When monoclinic YAgW2O8 (space group C2/m) is calculated with r²SCAN, the highest lattice vibrational frequency is 965 cm⁻¹, the highest LO phonon frequency at Γ is 961 cm⁻¹, the phonon band center is 361 cm⁻¹, the Debye temperature θ_D from the average phonon frequency is 693 K, the largest gap in the phonon spectrum is 39 cm⁻¹ and the zero-point energy (ZPE) is 67.2 meV per atom.
When Mn2Te3O8 (space group C2/c) is calculated with r2SCAN+U, the highest lattice vibrational frequency is 764 cm⁻¹, the highest LO phonon frequency at Γ is 764 cm⁻¹, the phonon band center is 324 cm⁻¹, the Debye temperature θ_D from the average phonon frequency is 622 K, the largest gap in the phonon spectrum is 15 cm⁻¹ and the zero-point energy (ZPE) is 60.3 meV per atom.
When 2H-WS2 is calculated with r2SCAN+rVV10, the highest lattice vibrational frequency is 442 cm⁻¹, the phonon band center is 285 cm⁻¹, the Debye temperature θ_D from the average phonon frequency is 546 K, the largest gap in the phonon spectrum is 109 cm⁻¹, the zero-point energy (ZPE) is 53.0 meV per atom and the specific heat capacity at constant volume c_V (T = 298 K) is 0.254 J g⁻¹ K⁻¹. When WS2 (2M (monoclinic, 1T' layers), C2/m) is measured, the Debye temperature is 206.7 K (powder, calorimetric, heat capacity).
When monoclinic Ag2GeS3 (space group Cc) is calculated with r²SCAN, the highest lattice vibrational frequency is 434 cm⁻¹ and the highest LO phonon frequency at Γ is 434 cm⁻¹.
When Ag3MnS4 (space group I-42m) is calculated with r²SCAN, the highest lattice vibrational frequency is 407 cm⁻¹, the phonon band center is 166 cm⁻¹, the Debye temperature θ_D from the average phonon frequency is 318 K, the largest gap in the phonon spectrum is 103 cm⁻¹, the zero-point energy (ZPE) is 30.8 meV per atom and the specific heat capacity at constant volume c_V (T = 298 K) is 0.366 J g⁻¹ K⁻¹.
When YPSe2S2 (space group P-1) is calculated with r2SCAN+rVV10, the highest lattice vibrational frequency is 605 cm⁻¹, the highest LO phonon frequency at Γ is 605 cm⁻¹, the phonon band center is 218 cm⁻¹, the Debye temperature θ_D from the average phonon frequency is 418 K, the largest gap in the phonon spectrum is 75 cm⁻¹ and the zero-point energy (ZPE) is 40.5 meV per atom.
We ran r2SCAN+rVV10 on rhombohedral TlBa3US6 (space group R-3c) and found that its highest lattice vibrational frequency is 335 cm⁻¹, its phonon band center is 144 cm⁻¹, its Debye temperature θ_D from the average phonon frequency is 277 K, its largest gap in the phonon spectrum is 33 cm⁻¹, its zero-point energy (ZPE) is 26.8 meV per atom and its specific heat capacity at constant volume c_V (T = 298 K) is 0.249 J g⁻¹ K⁻¹.
When monoclinic Bi2Hg3S2Cl8 (space group C2/m) is calculated with r2SCAN+rVV10, the highest lattice vibrational frequency is 355 cm⁻¹, the highest LO phonon frequency at Γ is 355 cm⁻¹, the phonon band center is 141 cm⁻¹, the Debye temperature θ_D from the average phonon frequency is 270 K, the largest gap in the phonon spectrum is 9 cm⁻¹ and the zero-point energy (ZPE) is 26.2 meV per atom.
When orthorhombic LaB2O4F (space group Pbca) is calculated with r²SCAN, the highest lattice vibrational frequency is 1583 cm⁻¹, the phonon band center is 537 cm⁻¹, the Debye temperature θ_D from the average phonon frequency is 1030 K, the largest gap in the phonon spectrum is 101 cm⁻¹, the zero-point energy (ZPE) is 99.9 meV per atom and the specific heat capacity at constant volume c_V (T = 298 K) is 0.519 J g⁻¹ K⁻¹.
When cubic Cr (space group Pm-3n) is calculated with r²SCAN, the highest lattice vibrational frequency is 342 cm⁻¹, the phonon band center is 254 cm⁻¹, the Debye temperature θ_D from the average phonon frequency is 488 K, the largest gap in the phonon spectrum is 0 cm⁻¹, the zero-point energy (ZPE) is 47.3 meV per atom and the specific heat capacity at constant volume c_V (T = 298 K) is 0.422 J g⁻¹ K⁻¹. In the lab, Cr (Im-3m) shows a Debye temperature of 600 K (bulk value, not surface).
When monoclinic RbCuCl3 (space group C2/c) is calculated with r2SCAN+rVV10, the highest lattice vibrational frequency is 304 cm⁻¹, the highest LO phonon frequency at Γ is 304 cm⁻¹, the phonon band center is 140 cm⁻¹, the Debye temperature θ_D from the average phonon frequency is 268 K, the largest gap in the phonon spectrum is 35 cm⁻¹ and the zero-point energy (ZPE) is 26.0 meV per atom.
When monoclinic SrAgScSe3 (space group P21/m) is calculated with r²SCAN, the highest lattice vibrational frequency is 272 cm⁻¹, the highest LO phonon frequency at Γ is 270 cm⁻¹, the phonon band center is 130 cm⁻¹, the Debye temperature θ_D from the average phonon frequency is 249 K, the largest gap in the phonon spectrum is 0 cm⁻¹ and the zero-point energy (ZPE) is 24.1 meV per atom.
When monoclinic Tl2MnHf2Se6 (space group C2/m) is calculated with r2SCAN+rVV10, the highest lattice vibrational frequency is 228 cm⁻¹, the highest LO phonon frequency at Γ is 225 cm⁻¹, the phonon band center is 114 cm⁻¹, the Debye temperature θ_D from the average phonon frequency is 219 K, the largest gap in the phonon spectrum is 12 cm⁻¹ and the zero-point energy (ZPE) is 21.2 meV per atom.
When tetragonal AgCuPO4 (space group I-4) is calculated with r²SCAN, the highest lattice vibrational frequency is 1038 cm⁻¹, the phonon band center is 407 cm⁻¹, the Debye temperature θ_D from the average phonon frequency is 780 K, the largest gap in the phonon spectrum is 322 cm⁻¹, the zero-point energy (ZPE) is 75.6 meV per atom and the specific heat capacity at constant volume c_V (T = 298 K) is 0.470 J g⁻¹ K⁻¹.
When tetragonal Cs2UO4 (space group I4/mmm) is calculated with r²SCAN, the highest lattice vibrational frequency is 757 cm⁻¹, the highest LO phonon frequency at Γ is 757 cm⁻¹, the phonon band center is 234 cm⁻¹, the Debye temperature θ_D from the average phonon frequency is 448 K, the largest gap in the phonon spectrum is 57 cm⁻¹ and the zero-point energy (ZPE) is 43.4 meV per atom.
When orthorhombic YPd (space group Cmcm) is calculated with r²SCAN, the highest lattice vibrational frequency is 176 cm⁻¹, the phonon band center is 113 cm⁻¹, the Debye temperature θ_D from the average phonon frequency is 216 K, the largest gap in the phonon spectrum is 0 cm⁻¹, the zero-point energy (ZPE) is 21.0 meV per atom and the specific heat capacity at constant volume c_V (T = 298 K) is 0.249 J g⁻¹ K⁻¹.
We ran r2SCAN+rVV10 on tetragonal AgAlSe2 (space group P42/m) and found that its highest lattice vibrational frequency is 438 cm⁻¹, its phonon band center is 168 cm⁻¹, its Debye temperature θ_D from the average phonon frequency is 322 K, its largest gap in the phonon spectrum is 54 cm⁻¹, its zero-point energy (ZPE) is 31.2 meV per atom and its specific heat capacity at constant volume c_V (T = 298 K) is 0.315 J g⁻¹ K⁻¹.
We ran r²SCAN on hexagonal TiRuP (space group P-62m) and found that its highest lattice vibrational frequency is 430 cm⁻¹, its phonon band center is 234 cm⁻¹, its Debye temperature θ_D from the average phonon frequency is 449 K, its largest gap in the phonon spectrum is 26 cm⁻¹, its zero-point energy (ZPE) is 43.6 meV per atom and its specific heat capacity at constant volume c_V (T = 298 K) is 0.369 J g⁻¹ K⁻¹.
We ran r²SCAN on KGdW2O8 (space group C2/c) and found that its highest lattice vibrational frequency is 959 cm⁻¹ and its highest LO phonon frequency at Γ is 944 cm⁻¹.
When rhombohedral GeSbTe3 (space group R-3) is calculated with r2SCAN+rVV10, the highest lattice vibrational frequency is 290 cm⁻¹, the phonon band center is 109 cm⁻¹, the Debye temperature θ_D from the average phonon frequency is 209 K, the largest gap in the phonon spectrum is 60 cm⁻¹, the zero-point energy (ZPE) is 20.3 meV per atom and the specific heat capacity at constant volume c_V (T = 298 K) is 0.210 J g⁻¹ K⁻¹.
We ran r²SCAN on orthorhombic TiNiGe (space group Pnma) (remark: may be too low, without LO-TO splitting) and found that its highest lattice vibrational frequency is 319 cm⁻¹.
We ran r2SCAN+rVV10 on tetragonal MgAl2Se4 (space group I-42m) and found that its highest lattice vibrational frequency is 439 cm⁻¹, its highest LO phonon frequency at Γ is 439 cm⁻¹, its phonon band center is 208 cm⁻¹, its Debye temperature θ_D from the average phonon frequency is 399 K, its largest gap in the phonon spectrum is 79 cm⁻¹ and its zero-point energy (ZPE) is 38.7 meV per atom.
When cubic TmHg (space group Pm-3m) is calculated with r²SCAN, the highest lattice vibrational frequency is 119 cm⁻¹, the phonon band center is 70 cm⁻¹, the Debye temperature θ_D from the average phonon frequency is 135 K, the largest gap in the phonon spectrum is 0 cm⁻¹, the zero-point energy (ZPE) is 13.1 meV per atom and the specific heat capacity at constant volume c_V (T = 298 K) is 0.134 J g⁻¹ K⁻¹.
We ran r2SCAN+rVV10 on AlSiTe (space group R-3m) and found that its highest lattice vibrational frequency is 487 cm⁻¹, its phonon band center is 233 cm⁻¹, its Debye temperature θ_D from the average phonon frequency is 447 K, its largest gap in the phonon spectrum is 52 cm⁻¹, its zero-point energy (ZPE) is 43.3 meV per atom and its specific heat capacity at constant volume c_V (T = 298 K) is 0.360 J g⁻¹ K⁻¹.
We ran r²SCAN on magnesite (MgCO3) (space group R-3c) and found that its highest lattice vibrational frequency is 1606 cm⁻¹, its highest LO phonon frequency at Γ is 1606 cm⁻¹, its phonon band center is 600 cm⁻¹, its Debye temperature θ_D from the average phonon frequency is 1151 K, its largest gap in the phonon spectrum is 332 cm⁻¹ and its zero-point energy (ZPE) is 111.6 meV per atom. When it is measured, the Debye temperature is 746.8 K (single crystal, 298 K, from elastic constants, Hill average from single-crystal elastic constants, ultrasonic pulse).
We ran r²SCAN on YHSe (space group P-6m2) and found that its highest lattice vibrational frequency is 1191 cm⁻¹, its highest LO phonon frequency at Γ is 1191 cm⁻¹, its phonon band center is 440 cm⁻¹, its Debye temperature θ_D from the average phonon frequency is 844 K, its largest gap in the phonon spectrum is 522 cm⁻¹ and its zero-point energy (ZPE) is 81.8 meV per atom.
We ran r²SCAN on tetragonal MgHgSi2As4 (space group I-4) and found that its highest lattice vibrational frequency is 411 cm⁻¹, its highest LO phonon frequency at Γ is 403 cm⁻¹, its phonon band center is 207 cm⁻¹, its Debye temperature θ_D from the average phonon frequency is 398 K, its largest gap in the phonon spectrum is 54 cm⁻¹ and its zero-point energy (ZPE) is 38.5 meV per atom.
We ran r²SCAN on trigonal CaPtTeO6 (space group P312) and found that its highest lattice vibrational frequency is 696 cm⁻¹, its highest LO phonon frequency at Γ is 692 cm⁻¹, its phonon band center is 394 cm⁻¹, its Debye temperature θ_D from the average phonon frequency is 755 K, its largest gap in the phonon spectrum is 130 cm⁻¹ and its zero-point energy (ZPE) is 73.2 meV per atom.
When CaSn2O5 (space group P-1) is calculated with r²SCAN, the highest lattice vibrational frequency is 743 cm⁻¹, the highest LO phonon frequency at Γ is 743 cm⁻¹, the phonon band center is 353 cm⁻¹, the Debye temperature θ_D from the average phonon frequency is 677 K, the largest gap in the phonon spectrum is 0 cm⁻¹ and the zero-point energy (ZPE) is 65.6 meV per atom.
When monoclinic CuMg5O6 (space group C2/m) is calculated with r²SCAN, the highest lattice vibrational frequency is 671 cm⁻¹, the highest LO phonon frequency at Γ is 671 cm⁻¹, the phonon band center is 378 cm⁻¹, the Debye temperature θ_D from the average phonon frequency is 725 K, the largest gap in the phonon spectrum is 0 cm⁻¹ and the zero-point energy (ZPE) is 70.2 meV per atom.
We ran r²SCAN on cubic Tb3Au3Sb4 (space group I-43d) and found that its highest lattice vibrational frequency is 172 cm⁻¹, its phonon band center is 102 cm⁻¹, its Debye temperature θ_D from the average phonon frequency is 196 K, its largest gap in the phonon spectrum is 0 cm⁻¹, its zero-point energy (ZPE) is 19.0 meV per atom and its specific heat capacity at constant volume c_V (T = 298 K) is 0.157 J g⁻¹ K⁻¹.
When trigonal ZrSeS (space group P3m1) is calculated with r2SCAN+rVV10, the highest lattice vibrational frequency is 327 cm⁻¹, the highest LO phonon frequency at Γ is 326 cm⁻¹, the phonon band center is 184 cm⁻¹, the Debye temperature θ_D from the average phonon frequency is 352 K, the largest gap in the phonon spectrum is 12 cm⁻¹ and the zero-point energy (ZPE) is 34.2 meV per atom.